crystal & symmetry & case & method & result & experiment \\
\hline
antifluorite Mg₂Pb & - & - & PBE & atomic volume 27.7 A^3/atom & volume = 26.62 Å³/atom (diffraction) \\
ordered MoS₀.₅SeTe₀.₅ & P3m1 & (0001) plane strained biaxially by -0.75% & LDA & average electron effective mass 0.52 m_e & - \\